First-principles data

Calculations on BaSnO2S [P4/mmm] with r²SCAN yield a cell volume per atom of 18.0 Å^3/atom.
Calculations on LiZn7 [P-6m2] with LDA yield a cell volume per atom of 13.0 Å^3/atom.
With PBEsol, we obtain for ordered Hf0.5Zr0.5GeO4 [I-4m2] a cell volume per atom of 11.6 Å^3/atom.
With PBE+SOC, we obtain for beta-SnTe a cell volume per atom of 32.9 Å^3/atom. Experimentally, it has a volume of 31.55 Å³/atom (diffraction).
Calculations on V4AlTe8 [F-43m] with SevenNet-0 (machine-learned potential) yield a cell volume per atom of 27.5 Å^3/atom.
With PBEsol, we obtain for ZnBiF6 [R-3] (uniaxial [0001] strain of -2.4%) a cell volume per atom of 16.3 Å^3/atom.
Calculations on zinc-blende GaN [F-43m] (-2.4% biaxial strain in the (001) plane) with Stillinger-Weber (force field) yield a cell volume per atom of 11.2 Å^3/atom. In the lab, unstrained GaN (P63mc) shows a volume of 11.52 Å³/atom (diffraction).
With SevenNet-0 (machine-learned potential), we obtain for ordered Na0.5Li0.5TaO3 [Pmm2] a cell volume per atom of 12.7 Å^3/atom.
With PBE+D3(BJ), we obtain for Sb2SSeI2 [P21/m] (-1.6% uniaxial strain along [001]) a cell volume per atom of 29.5 Å^3/atom.
Calculations on ordered Sn0.125Ge0.125Si0.75 [Cm] (Cm ordering, 50% unlike pairs) with PET-OMat-S (machine-learned potential) yield a cell volume per atom of 22.4 Å^3/atom.
With Vashishta (force field), we obtain for high tridymite (SiO2) (uniaxial [11-20] strain of +1.2%) a cell volume per atom of 17.2 Å^3/atom. In experiments on unstrained SiO2 (P63/mmc), the volume is 15.23 Å³/atom (diffraction).
Calculations on GaAlO3 [R-3] (under biaxial strain of +1.6% in the (0001) plane) with PBE yield a cell volume per atom of 9.6 Å^3/atom.
With r²SCAN, we obtain for Mg3Zn5S8 [Pm] (+2% biaxial strain in the (100) plane) a cell volume per atom of 21.1 Å^3/atom.
With MACE-MPA-0 (machine-learned potential), we obtain for ordered Sn0.5Ge0.5S [Cm] (under biaxial strain of +1.5% in the (001) plane) a cell volume per atom of 23.5 Å^3/atom.
With PET-OMAD-S (machine-learned potential), we obtain for ZnSiPAs [P3m1] a cell volume per atom of 20.3 Å^3/atom.
Calculations on Hf3V2N5 [Immm] with PET-OMat-S (machine-learned potential) yield a cell volume per atom of 10.7 Å^3/atom.
Calculations on Mo2P3F3 [Cmmm] with r²SCAN yield a cell volume per atom of 20.2 Å^3/atom.
Calculations on Ag2ZnSnS4 [Pmn2_1] with r²SCAN yield a cell volume per atom of 23.0 Å^3/atom.
Calculations on MgY2GeS6 [P-6m2] with PBE yield a cell volume per atom of 23.7 Å^3/atom.
With PBE, we obtain for ordered Hf0.5Zr0.5 [Pm-3m] (pressure: 3 GPa) a cell volume per atom of 21.8 Å^3/atom.
With SevenNet-0 (machine-learned potential), we obtain for NaI [Fm-3m] a cell volume per atom of 34.5 Å^3/atom. When it is measured, the volume is 33.90 Å³/atom (diffraction).
With MACE-MPA-0 (machine-learned potential), we obtain for InBi [Immm] a cell volume per atom of 30.6 Å^3/atom. In the lab, InBi (P4/nmm) shows a volume of 29.88 Å³/atom (diffraction).
Calculations on K2TeI6 [Fm-3m] with r²SCAN yield a cell volume per atom of 44.5 Å^3/atom.
With r²SCAN, we obtain for ordered Ta0.5Nb0.5C [P-6m2] (under biaxial strain of +1.6% in the (0001) plane) a cell volume per atom of 13.4 Å^3/atom.
With PBE, we obtain for Y3TiO6 [Cm] a cell volume per atom of 14.1 Å^3/atom.
Calculations on Bi8Te9 [R-3m] with LDA yield a cell volume per atom of 33.3 Å^3/atom. When it is measured, the volume is 34.02 Å³/atom (diffraction).
Calculations on Li2CuSb [F-43m] with PBEsol yield a cell volume per atom of 15.4 Å^3/atom.
Calculations on C15b MgGdNi4 with PET-OMat-S (machine-learned potential) yield a cell volume per atom of 14.3 Å^3/atom.
With PET-OMat-S (machine-learned potential), we obtain for PbAs2S4 [Pnma] a cell volume per atom of 23.9 Å^3/atom. Experimentally, it has a volume of 23.16 Å³/atom (diffraction).
With MACE-MPA-0 (machine-learned potential), we obtain for ScAl2Sb3 [P-6m2] a cell volume per atom of 24.2 Å^3/atom.
Calculations on Al3P2As [P3m1] (-3.6% uniaxial strain along [0001]) with MACE-MPA-0+D3(BJ) (machine-learned potential) yield a cell volume per atom of 20.6 Å^3/atom.
Calculations on wurtzite HgTe with r²SCAN yield a cell volume per atom of 35.6 Å^3/atom. Measurements on HgTe (F-43m) find a volume of 33.70 Å³/atom (diffraction).